Computed values

According to HISS, Ba2CrNbS6 (space group Fm-3m) (remark: not the ground state) has a calculated band gap of 0.77 eV. Measurements on unstrained CdSe (phase not stated) find a band gap of 1.74 eV (bulk material). At the MN15-L level, cadmium selenide (CdSe) (space group Fm-3m) (+1% biaxial strain in the (001) plane) shows a calculated band gap of 0.31 eV. According to HSE, Li2LaYSe4 (space group P2/m) has a calculated band gap of 2.41 eV. Experimentally, Cs2ZrBr6 (Fm-3m) has an optical gap of 3.76 eV (nanostructure, UV-visible absorption onset). According to HSE, vacancy-ordered double perovskite cesium zirconium bromide has a calculated band gap of 4.03 eV. When YC2 (I4/mmm) is measured, the band gap is 0 eV (a metal, no gap). At the r²SCAN level, YC2 (space group Cmmm) shows a calculated band gap of 0.00 eV. According to HSE03, Sr3As2 (space group P-3m1) (on the lattice of Sr3P2) has a calculated band gap of 0.84 eV. According to MS-PBEl, Ga3PAsN (space group Imm2) has a calculated band gap of 0.00 eV. At the HISS+SOC level, Pb5HgSe6 (space group C2/m) shows a calculated band gap of 0.62 eV. According to HSE, ScInAl2O6 (space group P-3m1) has a calculated band gap of 4.74 eV. According to HSE06+D3(BJ), Zr2Ti2Se7S (space group Cm) has a calculated band gap of 0.15 eV. At the GW (G₀W₀@r2SCAN) level, LiScC (space group F-43m) shows a calculated band gap of 1.67 eV. According to HSE, MgZn5S6 (space group P3m1) has a calculated band gap of 3.45 eV. According to HSE, ordered K2Te0.5Se0.5 (space group P4/mmm) (on the lattice of Rb4TeSe) has a calculated band gap of 2.53 eV. At the HSE level, Na2Ag2ThS4 (space group C2/m) shows a calculated band gap of 2.57 eV. According to HSE, TlPbGaF6 (space group P3) (remark: doubtful: it relaxed to a cell whose proportions differ from the given one's by over 8%) has a calculated band gap of 6.09 eV. At the r2SCAN+rVV10 level, Mg5ZnTe6 (space group P-31m) (-1% uniaxial strain along [0001]) shows a calculated band gap of 0.23 eV. In the lab, LaSeF (P4/nmm) shows a band gap of 2.2 eV. At the HSE level, PbFCl-type lanthanum fluoride selenide shows a calculated band gap of 2.02 eV. At the GW (G₀W₀@HSE06) level, Cu3AgCl4 (space group I-42m) (+1.6% biaxial strain in the (001) plane) shows a calculated band gap of 2.45 eV. According to HSE, W2Mo2GeSi7 (space group P4mm) has a calculated band gap of 0.00 eV. At the HSE level, RbNaBe2P2 (space group P4mm) shows a calculated band gap of 1.43 eV. At the HSE12s+SOC level, W2Ru2CuAl3 (space group P4mm) shows a calculated band gap of 0.00 eV. When unstrained TiB2 (P6/mmm) is measured, the band gap is 0 eV (a metal, no gap). According to r2SCAN+rVV10, AlB2-type titanium diboride (space group P6/mmm) (-2.25% uniaxial strain along [11-20]) has a calculated band gap of 0.00 eV. According to PBEsol+SOC, CrSbF6 (space group R-3) has a calculated band gap of 1.53 eV. According to PBEsol+DMFT, MnNiPdO6 (space group P312) has a calculated band gap of 1.03 eV. At the TM level, Pt3Cu (space group I4/mmm) shows a calculated band gap of 0.00 eV. At the SCAN level, YAgOSe (space group P4/nmm) (on the lattice of LaAgOSe) shows a calculated band gap of 1.17 eV. At the AM05 level, Ti6Al3C2N (space group Cm) (+2.4% biaxial strain in the (010) plane) shows a calculated band gap of 0.00 eV. According to HSE, In4Al3P6As (space group Cm) has a calculated band gap of 2.22 eV. According to HISS, Y6PdPtAg4 (space group I4/mmm) has a calculated band gap of 0.00 eV. According to GW (G₀W₀@HSE06), B3NP2 (space group Imm2) (+1.2% uniaxial strain along [001]) has a calculated band gap of 1.91 eV. At the rVV10 level, PNO2F6 (space group C2/m) shows a calculated band gap of 3.32 eV. According to BEEF-vdW, CrNi4 (space group I4/m) (on the lattice of MoNi4) has a calculated band gap of 0.00 eV.